Simulation summary

Crystal  Space group  System  measured  Method  Remark  Result
KSeO4F  P-1  -  -  GGA-PBEsol  -  electron effective mass m* 2.57 m_0
Co1 Ni6 Pt5(001) surface  Immm, #71  16.8 Å slab  -  GGA-PBEsol  -  electron work function 5.36 eV
TaSiGe2  P-4m2  -  -  WC  doubtful: it includes the strain energy of another functional's geometry  energy of mixing ΔE_mix (reference states: SiGe and TaGe, both in space group F-43m) 151.6 meV/atom
C1 Ge3 Si3 Sn1  Pmm2, #25  -  -  MS1  -  density of states N(E) averaged over approximately EF ± 0.4 eV 0.117 states/eV per atom
C1 Ge7 Si4  Cm, #8  neutral Si-on-Ge antisite (site 5 of 7), 36-atom host supercell, chemical potentials taken from the elemental phases  -  r²SCAN+SOC  doubtful: it includes the strain energy of another functional's geometry  E_f -0.09 eV
Al2 O5 Sn1  Cmcm, #63  neutral O monovacancy (next to 2 Al and 1 Sn), calculated in a cell of 48 atoms  -  HSE06  -  average outward displacement of the defect's nearest neighbors -0.063 Å; max. displacement of host atoms 0.594 Å
Ac1 Br1 O1(100) surface  P4/nmm, #129  10.7 Å slab  -  r²SCAN+D3(BJ)-ATM  -  electron affinity 1.24 eV
Ca1 In2 Pd1  -  film with its surfaces parallel to the (001) planes, with a thickness of about 8 Å  -  LDA (VWN)  -  density of states N(E) averaged over approximately EF ± 0.2 eV 0.695 states/eV per atom
As2 Ge1 Te4  R-3m, #166  substitutional vanadium on the Ge site, 1 in every 4 substituted  -  HSE06  -  theoretical largest eigenvalue gap in the neighborhood of the Fermi level 0.551 eV; theoretical E_LUMO − E_HOMO 0.551 eV; net μ_spin per cell 3 μ_B; largest single-site spin moment (m_max) 2.732 μ_B
Li2 S3 Si1  Imm2, #44  -  -  GGA-PBEsol  -  volume per atom 19.2 Å^3/atom
MoIrAl  -  (001) film, about 11 Å thick ({10-10} on the underlying hexagonal axes), with Cu for the outermost Al  -  r²SCAN  -  electron work function 5.23 eV
S3 Sn1 Zr1  Pnma, #62  substitutional Pb on the Zr site, 1 in every 8 substituted  undoped S3 Sn1 Zr1 (Pnma): band gap 1.21 eV (powder, optical measurement)  HSE06  doubtful  theoretical largest eigenvalue gap in the neighborhood of the Fermi level 0.652 eV